Simulation summary

Compound  Symmetry  Case  Method  Volume [Å³ per atom]  measured
SnBrCl  Amm2  -  optB86b-vdW  27.2  -
AgMnF3  I4/mcm  -  HSE06  13.8  -
KAg2NbS4  Pma2  -  r2SCAN+rVV10  28.2  -
Sr2Pt2InH  Cc  spin-restricted  r²SCAN  22.2  -
CsKPt  Pnma  -  PBE  37.6  -
ThI3F  C2/m  -  r2SCAN+rVV10  37.7  -
Ag2BiCu2Pd2O8  Fmmm  -  r²SCAN  15.0  -
BiMnSe2I  C2/m  -  r²SCAN  28.2  -
Sr2VSiO6  Fm-3m  -  r²SCAN  10.6  -
Fe5CoP2  C2  -  PBE  11.1  -
NaNiMoF6  P-31c  -  r2SCAN+U  13.2  -
KBH4  F-43m  -  r²SCAN  13.9  KBH4 (P42/nmc): volume 12.01 Å³/atom (diffraction)
Na3Cr4O8  R-3m  -  r²SCAN  10.4  -
CuScSe2  P3m1  -  PBE  21.3  -
Li4Lu3YO8  P-4m2  -  r²SCAN  12.0  -
ZnAlSbTe  Pmn21  -  r2SCAN+rVV10  28.7  -
Sr3SiO5  P4/ncc  -  r²SCAN  14.5  volume 14.45 Å³/atom (diffraction)
ThOsBr  P6_3/mmc  -  r2SCAN+rVV10  28.4  -
Cs6Fe4O7Se2  P-3m1  -  r2SCAN+rVV10  22.9  -
YAlWO6  P312  -  r²SCAN  11.8  -
Pb4SnTe5  I4/mmm  -  r2SCAN+rVV10  33.8  -
FeNb2O6  P1  -  r2SCAN+U  12.4  FeNb2O6 (Pbcn): volume 11.43 Å³/atom (diffraction)
Y2Fe9S8  C2/m  -  r²SCAN  16.6  -
FePd2Se2  Ibam  -  PBEsol  15.3  -
Na2V2OS2  I4/mmm  -  r2SCAN+rVV10  16.1  -
CaRh6As4  P-6m2  -  PBE  15.8  volume 15.33 Å³/atom (diffraction)
NbV2Si  Ama2  -  r²SCAN  14.1  -
Mn7O6F2  Imm2  -  r2SCAN+U  13.4  -
Na2RuNbO6  R-3  -  r2SCAN+rVV10  12.3  -
CaSiF6  R-3  -  r2SCAN0  13.4  -
CaWO4  F-43m  -  HSE06  32.6  CaWO4 (I41/a): volume 13.03 Å³/atom (diffraction)
orthorhombic Fe2W3O12  -  -  r2SCAN+U  16.8  -